revPBE run on D022 TaAl3 in No. 139 finished: DOS within ~0.2 eV of EF = 0.154 states/eV per atom, mean Fermi velocity ⟨vF⟩ = 3.502 10⁵ m/s
WC run on rhombohedral Li4CoZnIn2 in No. 160, biaxial ε∥ = -0.8%, (10-10) plane finished: DOS within ~0.2 eV of EF = 0.449 states/eV per atom, strain energy per atom = 0.610 meV/atom, ⟨σ∥⟩ (tension positive) = -0.922 GPa
r2SCAN run on Ta6GeSi in Pm-3, +2% biaxial strain in the (001) plane finished: DOS within ~0.2 eV of EF = 0.931 states/eV per atom, strain energy per atom = 14.26 meV/atom, ⟨σ∥⟩ (tension positive) = 7.119 GPa
LAK run on TaNbCN in P4/mmm, +2.4% biaxial strain in the (100) plane, other dimensions held finished: DOS within ~0.2 eV of EF = 0.399 states/eV per atom, mean Fermi velocity ⟨vF⟩ = 8.452 10⁵ m/s
PBE run on tetragonal Ag in No. 139 finished: DOS within ~0.2 eV of EF = 0.281 states/eV per atom, mean Fermi velocity ⟨vF⟩ = 13.90 10⁵ m/s, total energy with respect to the face-centered cubic phase = 25.64 meV/atom
LDA run on ZnZr2 in I4/mmm finished: DOS within ~0.2 eV of EF = 1.060 states/eV per atom, mean Fermi velocity ⟨vF⟩ = 2.891 10⁵ m/s
PBE run on tetragonal MnRuPt3Ni3 in No. 99, biaxial ε∥ = +1%, (001) plane finished: DOS within ~0.2 eV of EF = 1.238 states/eV per atom, spin polarisation near the Fermi level = -12.51 %, maximum spin magnetic moment on a single atom = 3.615 μB, strain energy per atom = 2.063 meV/atom, ⟨σ∥⟩ (tension positive) = 2.458 GPa
r2SCAN run on Fe3Si in Fm-3m, at 5 GPa finished: DOS within ~0.2 eV of EF = 0.693 states/eV per atom, mean Fermi velocity ⟨vF⟩ = 4.217 10⁵ m/s, spin polarisation near the Fermi level = -38.90 %, maximum spin magnetic moment on a single atom = 2.629 μB [experiment: Fe3Si (Fm-3m) at ambient pressure: ordered moment 2.4 μB (for Fe)]